Lutetium incorporated on the calcium sublattice (LuCa) in powellite (calcium molybdate) (1/8 substitution) was studied in DD-RSH-CAM (remark: doubtful: the run may have ended in a false, metastable or unconverged electronic or spin state), where its calculated largest gap near EF equals 4.373 eV, its calculated energy of the lowest unoccupied state relative to the highest occupied state equals 0.000 eV and its maximum atom-resolved spin moment equals 0.283 μB. Experimentally, undoped CaMoO4 (I41/a) has a band gap of 3.87 eV (powder, optical band gap).
A (100)-oriented film of PtB (platinum monoboride) (t ≈ 8 Å, outermost Pt atoms replaced with Pd) was studied in HSE12, where its calculated band gap equals 0.00 eV.
The (100) surface of Ta2Si (space group Pnma) (6.7 Å film) was studied in r²SCAN, where its workfunction equals 3.61 eV.
Within vdW-DF, neutral copper in an interstitial position (Cu_i) in ordered In0.625Ga0.375P0.75Sb0.25 (space group #42) (32-atom supercell, elemental reference states) (remark: doubtful: it includes the strain energy of another functional's geometry) is found to have a ΔEf of 2.17 eV.